Within HSE06 hybrid DFT, tetragonal Al8Fe4Hf (space group I4/mmm) (pressure: 2.5 GPa) is found to have a computed Eg of 0.0 eV. Within rev-vdW-DF2, triclinic Al3Ga4As7 (space group P1) (remark: doubtful: it includes the strain energy of another functional's geometry) is found to have a formation energy from the elements of -0.4 eV per atom. Within DFT (PBEsol), hexagonal Tl3Ru2Ti3 (space group P-62m) is found to have a computed Eg of 0.0 eV. As measured, unstrained AgIn2 (I4/mcm) has a volume of 22.17 Å³/atom (diffraction). Within HSEsol, φ-AgIn2 (space group I4/mcm) (+1.5% uniaxial strain along [110]) is found to have an average volume per atom of 22 Å^3/atom. monoclinic Ta2TiHfSi8 (space group P2) ([001]–[010] shear strain: +6.75%) was studied in LAK, where its D(E) averaged from about 0.4 eV below to about 0.4 eV above EF equals 0.247 states/eV per atom. hexagonal GaCuLa (space group P6_3/mmc) was studied in PET-OMAD-S (machine-learned potential), where its average volume per atom equals 21 Å^3/atom. orthorhombic vanadium disulfide (space group Fmm2) was studied in TPSS, where its D(E) averaged from about 0.2 eV below to about 0.2 eV above EF equals 0.284 states/eV per atom, its ⟨vF⟩ equals 1.811 10⁵ m/s, its spin polarization near the Fermi level equals -57.50 % and its largest single-site spin moment (m_max) equals 0.838 Bohr magnetons. Li2BeSnSe4 (space group I-4) (at 1.5 GPa) was studied in GLLB-SC, where its computed Eg equals 3.4 eV. Within optB86b-vdW, orthorhombic Sc3MgSe (space group Cmcm) (remark: doubtful: the average over energy may be far from the value at the Fermi level itself, and can even change the other way) is found to have a D(E) averaged from about 0.2 eV below to about 0.2 eV above EF of 0.942 states/eV per atom. trigonal TePCl (space group P3m1) (lattice fixed to that of TeAsCl) was studied in HSE06+D3, where its ⟨dNN⟩ equals 2.685 Å and its average nearest-neighbor distance at the 6-coordinate P site equals 2.688 Å. hexagonal Co3U2Si (space group P6_3/mmc) ((0001) biaxial strain, ε = +3.6%) was studied in DFT (PBEsol), where its total magnetic moment per atom equals 0.2 μB per atom. trigonal Mg2TeCl2 (space group P-3m1) was studied in rev-vdW-DF2, where its average volume per atom equals 24 Å^3/atom. Within r2SCAN meta-GGA, KLiSn4I10 (space group I422) is found to have an a of 8.845 Å, a lattice constant c of 15.84 Å, a crystal density of 4.797 g cm⁻³ and a ⟨dNN⟩ of 3.084 Å. orthorhombic In2LaO4 (space group Cmcm) was studied in SevenNet-0 (machine-learned potential), where its average volume per atom equals 15 Å^3/atom. Within HSE06 hybrid DFT, rhombohedral Ga3ZnFe4 (space group R-3m) (-2.4% strain applied along the [1-100] axis) is found to have a total magnetic moment per atom of 1.2 μB per atom. Within SCAN+rVV10, rhombohedral Cu3Ni3Hf2 (space group R32) is found to have a D(E) averaged from about 0.2 eV below to about 0.2 eV above EF of 0.428 states/eV per atom.